Computed values

Task: estimate the DFT-PBE result for Sc3Ga2AlN6 [Cm, No. 8] ((100) in-plane biaxial strain of +1.6%, no out-of-plane cell relaxation).
Answer: average electron effective mass 0.31 mₑ

Q: What does DFT-r2SCAN give for fcc iridium [Fm-3m, No. 225]?
A: The elastic stiffness coefficient c44 is 275.9 GPa, the temperature of fusion (T_fus) is 2387 K, the VRH Poisson's ratio is 0.241, the longitudinal sound velocity vl (polycrystalline) is 5.582 km s⁻¹, the vt (polycrystal) is 3.260 km s⁻¹ and the θD^el is 443.5 K.
In the lab, it shows a C44 of 256 GPa (fcc, 298 K), a melting point of 2718 K, a Poisson's ratio of 0.26 (fcc, 298 K, annealed), a longitudinal speed of sound of 5380 m/s (fcc, 293 K), a transverse speed of sound of 3050 m/s (fcc) and a Debye temperature of 425 K (fcc, 0 K).

Task: estimate the DFT-PBE result for Zn6SSe3Te2 [P3m1, No. 156].
Answer: average electron effective mass 0.08 mₑ

Task: estimate the DFT-PBE result for bcc tungsten.
Answer: elastic stiffness coefficient c44 143.0 GPa, VRH Poisson's ratio 0.292, longitudinal sound velocity vl (polycrystalline) 5.157 km s⁻¹, vt (polycrystal) 2.796 km s⁻¹ and θD^el 367.4 K
In the lab, it shows a C44 of 160.6 GPa (single crystal), a Poisson's ratio of 0.28 (bcc), a longitudinal speed of sound of 5220 m/s, or 5.22 km/s (298 K, annealed), a transverse speed of sound of 2.89 km/s (ultrasonic) and a Debye temperature of 383 K (compiled low-temperature limit).

Q: What does GFN1-xTB (tight binding) give for ordered Sn0.5Si0.5C4 [P1, No. 1] (P1 site ordering, fraction of unlike pairs = 80%)?
A: The V/N is 7.9 Å³/atom.

Task: estimate the PET-OMat-S (machine-learned potential) result for K5Sr2Bi3 [I4/mmm, No. 139].
Answer: Hill-averaged shear modulus GH 8.38 GPa, E_VRH 20.95 GPa, elastic stiffness coefficient c11 25.52 GPa, elastic stiffness coefficient c12 9.91 GPa, elastic stiffness coefficient c13 8.51 GPa and elastic stiffness coefficient c33 21.67 GPa

Q: What does PET-MAD-S 1.6+D3(BJ) (machine-learned potential) give for ordered CdS0.5Te0.5 [R3m, No. 160] (uniaxially strained by +2% along [1-100])?
A: The E_strain is 1.553 meV/atom and the σ_uniaxial (tensile > 0) is 0.828 GPa.

Task: estimate the TPSS result for SnWS2Se2 [P3m1, No. 156].
Answer: near-Fermi-level density of states (DOS, window half-width ≈ 0.2 eV) 0.232 states/eV per atom

Task: estimate the PW91 result for CuGaAsBr [I2_12_12_1, No. 24] (uniaxially strained by -0.75% along [100]).
Answer: E_strain 0.147 meV/atom and σ_uniaxial (tensile > 0) -0.249 GPa

Task: estimate the r2SCAN+SOC result for CsCu2I3 [Cmcm, No. 63].
Answer: V/N 35.8 Å³/atom
In the lab, it shows a volume of 34.94 Å³/atom (diffraction).

Task: estimate the DFT-PBEsol result for TlScF4 [P4/mmm, No. 123] (remark: doubtful: the cell is unstable against strain in DFT).
Answer: elastic stiffness coefficient c11 164.9 GPa, elastic stiffness coefficient c12 9.48 GPa, elastic stiffness coefficient c13 12.89 GPa, elastic stiffness coefficient c33 74.02 GPa and elastic stiffness coefficient c44 -28.42 GPa

Task: estimate the DFT-PBE result for PX-phase lead titanate ((001) in-plane biaxial strain of -3%).
Answer: E_strain 8.022 meV/atom and average in-plane stress (σxx + σyy)/2 (tensile > 0) -2.672 GPa

Q: What does DFT-PBE give for ordered Hg0.5Zn0.5S0.5Se0.5 [R3m, No. 160] (at 1 GPa)?
A: The frequency of the lowest Γ-point optical mode (negative values denote imaginary frequencies) is 31.84 1/cm.

Task: estimate the DFT-PBE result for a sheet of gallium(II) sulfide (GaS) (in-plane εxx = εyy = +3.6%) (remark: without LO-TO splitting).
Answer: highest-frequency Γ mode without LO–TO splitting 332 1/cm

Q: What does revPBE give for wurtzite magnesium telluride?
A: The V/N is 35.3 Å³/atom.
As measured, it has a volume of 33.00 Å³/atom (diffraction).

Q: What does DFT-PBE give for Ni3Au2Cd3 [Pmmm, No. 47] ([100], [001] shear strain component = +1.12%)?
A: The near-Fermi-level density of states (DOS, window half-width ≈ 0.2 eV) is 0.418 states/eV per atom, the E_strain is 0.401 meV/atom and the shearing stress is 0.706 GPa.